Formula & Space group & Case & measured & Method & Remark & Highest-frequency Γ mode without LO–TO splitting [cm^-1] \\
\hline
hcp cobalt metal & P6₃/mmc & - & - & PET-OMat-S (machine-learned potential) & without LO-TO splitting & 264 \\
ZrSnO₄ & Cmmm & - & - & rigid-ion Morse (force field) & without LO-TO splitting & 895 \\
2H-carborundum & - & -2% equibiaxial strain in (112̄0) & unstrained SiC (3-layer polytype, F-43m): highest zone-centre phonon 795 cm⁻¹ (Raman) & DFT (PBEsol) & without LO-TO splitting & 868 \\
TaNbC2 & P4/mmm & - & - & PET-OMAD-S (machine-learned potential) & without LO-TO splitting & 606 \\
BaSrZrSnO₆ & Pmmm & - & - & rigid-ion Morse (force field) & without LO-TO splitting & 877 \\
ZrS₂ (zirconium disulphide) & - & nanosheet, ε = +1.5% along the shortest lattice translation, zero transverse strain & - & DFT-LDA & without LO-TO splitting & 340 \\
SbVC2 & R3m & - & - & PBE+D3(BJ) & without LO-TO splitting & 708 \\
PtS2 & - & sheet & - & PET-OMAD-S (machine-learned potential) & without LO-TO splitting & 329 \\
anatase-type zirconium(IV) oxide & I4₁/amd & - & ZrO2 (monoclinic, P21/c): highest zone-centre phonon 757 cm⁻¹ (highest Raman-active mode, Raman spectroscopy) & DFT (r2SCAN) & without LO-TO splitting & 618 \\
LiCo₂Sn & Fm3̄m & - & - & DFT (PBEsol) & without LO-TO splitting & 438 \\
AlN & Fm-3m & - & AlN (F-43m): highest zone-centre phonon 646 cm⁻¹ (film, infrared spectroscopic ellipsometry) & MEAM (force field) & without LO-TO splitting & 448 \\
ZrTi & Pm3̄m & using the ZrRh cell parameters & - & DFT-LDA & without LO-TO splitting & 237 \\